DFT results

B2 nickel monoaluminide | r2SCAN+rVV10 | cohesion energy: 5.00 eV atom⁻¹
rock-salt potassium bromide (space group Fm-3m) | revPBE+D3 | a-axis lattice constant: 6.614 Å; vs expt.: a = 6.59 Å (298 K)
manganese metasilicate clinopyroxene | r2SCAN+D3 (remark: D3 may have made this false) | volume: 11.3 Å3/atom; vs expt.: volume = 11.39 Å³/atom (diffraction)
3R-zirconium dichloride | PBE+D3 | a-axis lattice constant: 3.375 Å | c-axis lattice parameter: 19.294 Å; vs expt.: a = 3.382, c = 19.378 Å (3-layer polytype, single crystal, single-crystal X-ray diffraction)